PBE run on Li₂BaZnSbAs in C2/m, monoclinic, nonmagnetic calculation finished: volume = 23.9 Å³ per atom
r2SCAN+D4 run on imiterite (Ag₂HgS₂) in P2₁/c, monoclinic finished: volume = 20.4 Å³ per atom; vs measured: volume = 20.34 Å³/atom (diffraction)
r2SCAN run on Na₂Sr₂(O₂)₃ in I2₁3, cubic finished: volume = 13.3 Å³ per atom
r2SCAN run on Mn3ZnGa in I4mm finished: volume = 14.2 Å³ per atom